Simulation summary

HSE06 hybrid DFT gives HfCoAs (F-43m) a calculated direct band gap of 2.35 eV, a calculated E<sub>gap</sub> with SO coupling of 1.75 eV and a calculated min. direct gap (incl. SOC) of 2.32 eV.

HSE06 hybrid DFT predicts that CsMnSbS<sub>3</sub> (Cmcm) has a calculated direct band gap of 0.95 eV and a calculated E<sub>gap</sub> with SO coupling of 0.86 eV.

HSE06 hybrid DFT gives CsCl-type europium(II) selenide a calculated direct band gap of 0.71 eV.

GW (G0W0 from r²SCAN) predicts that rhombohedral lanthanum nickel manganite (R-3) has a calculated direct band gap of 3.22 eV, a calculated E<sub>gap</sub> with SO coupling of 2.72 eV, a VBM splitting between the two spin channels of 0.05 eV, a separation of the spin-resolved conduction band edges E<sub>c</sub>↑ and E<sub>c</sub>↓ of 0.45 eV, a renormalisation factor Z at the valence-band maximum of 0.71 and a quasiparticle weight at the conduction band minimum of 0.71. Measurements on La2NiMnO6 (P21/c) find a band gap of 1.4 eV.

HSE06 hybrid DFT gives AlGeTe<sub>3</sub> (P-31m) a calculated direct band gap of 1.78 eV, a calculated E<sub>gap</sub> with SO coupling of 1.39 eV and a calculated min. direct gap (incl. SOC) of 1.47 eV.

r²SCAN+rVV10 gives RbYSnCl<sub>6</sub> (P312) a calculated direct band gap of 4.20 eV and a calculated E<sub>gap</sub> with SO coupling of 3.97 eV.

r²SCAN+rVV10 gives BaSrOTe (Cmcm) a calculated direct band gap of 2.55 eV and a calculated E<sub>gap</sub> with SO coupling of 2.45 eV.

r2SCAN meta-GGA gives KNbSiO<sub>5</sub> (C2/c) a calculated direct band gap of 3.34 eV.

HSE06 hybrid DFT gives AgAl<sub>2</sub>O<sub>2</sub>(PO<sub>4</sub>) (C2/c) a calculated direct band gap of 4.85 eV and a calculated E<sub>gap</sub> with SO coupling of 4.61 eV.

r2SCAN meta-GGA gives Li<sub>2</sub>CaThS<sub>4</sub> (P2/m) a calculated direct band gap of 2.53 eV and a calculated E<sub>gap</sub> with SO coupling of 2.51 eV.

r2SCAN meta-GGA gives SrSnTa2O7 (I-4m2) a calculated direct band gap of 2.25 eV and a calculated E<sub>gap</sub> with SO coupling of 0.74 eV.

HSE06 hybrid DFT gives C<sub>16</sub>H<sub>18</sub>N<sub>2</sub> (P-1) a calculated direct band gap of 2.80 eV and a calculated E<sub>gap</sub> with SO coupling of 2.70 eV.